DFT results

| Crystal | Space group | Case | Functional | Remark | Result | observed |
|---|---|---|---|---|---|---|
| orthorhombic MoW | Imma | (001)-oriented surface, d_slab = 18.0 Å | DFT (PBEsol) | - | work function Φ 4.8 eV | - |
| trigonal In2TeSe | P3m1 | - | SCAN | - | computed minimum direct band gap 0.432 eV | - |
| rhombohedral AlScN2 | R-3m | - | DFT (r2SCAN) | - | unit-cell parameter a 3.032 Å; lattice constant c 29.69 Å | - |
| rhombohedral LiSbTe2 | R-3m | (11-20)-oriented surface, d_slab = 8.5 Å | PBE+D3(BJ) | - | electron affinity χ 3.8 eV | - |
| KNO3 phase IV | - | (010)-oriented surface, d_slab = 5.3 Å | DFT (LDA) | - | average nearest-neighbor distance ⟨dNN⟩ 1.536 Å; extent of the slab's atomic coordinates along the surface normal 4.535 Å; minimum nearest-neighbour distance 1.243 Å | - |
| tetragonal ZrSi4GeN8 | I-4 | - | DFT (PBEsol) | doubtful: it includes the strain energy of another functional's geometry | ΔHf -1.0 eV atom⁻¹ | - |
| orthorhombic Sc2InYN4 | Pmm2 | - | PET-MAD-S 1.6 (machine-learned potential) | - | vt (polycrystal) 4.625 km s⁻¹; Debye temperature (elastic) 656.1 K | - |
| CsCNS | Pnma | (100) surface, 12.3 Å film | DFT (r2SCAN) | - | ionisation energy 5.8 eV | - |
| cubic BiRb2K | F-43m | - | DFT (r2SCAN) | doubtful: the cell and its end members may not have kept one structure | ΔH_mix relative to Rb3Bi (Fm-3m) and K3Bi (Fm-3m) -8.647 meV atom⁻¹ | - |
| orthorhombic IrVWHfO8 | Pmmm | - | DFT (PBE) | - | magnetic moment 0.1 μ_B/atom | - |
| monoclinic NiCoFe2 | Cm | - | DFT (LDA) | - | DOS within ~0.2 eV of EF 0.996 states/eV per atom; average Fermi velocity 2.434 10⁵ m/s; electron spin polarization in an energy window around EF -56.95 %; largest single-site spin moment (m_max) 2.538 μB | - |
| 3C-SiC | F-43m | - | DFT (PBE) | - | compression modulus 212 GPa | bulk modulus = 228 GPa (zinc-blende (B3, 3C), powder, 300 K, in situ synchrotron XRD) |
| monoclinic Al2Lu5LaO12 | Cm | - | DFT (PBEsol) | doubtful | hole conductivity effective mass (directional harmonic mean) 2.085 m_0 | - |
| umangite (Cu3Se2) | - | (100)-oriented surface, d_slab = 6.2 Å | vdW-DF2 | - | DOS within ~0.2 eV of EF 0.749 states/eV per atom | - |
| tetragonal TcReAg2O8 | I-4 | neutral oxygen vacancy (V_O) (next to 1 Tc), 24-atom host supercell, chemical potentials taken from the elemental phases | SCAN | doubtful: it includes the strain energy of another functional's geometry | defect formation energy 3.6 eV | - |
| quartz (SiO2) | P3_121 | neutral lithium in an interstitial position (Li_i), 27-site supercell, μ_Si at the Si-rich limit | rSCAN | doubtful: it includes the strain energy of another functional's geometry | defect formation energy 1.5 eV | - |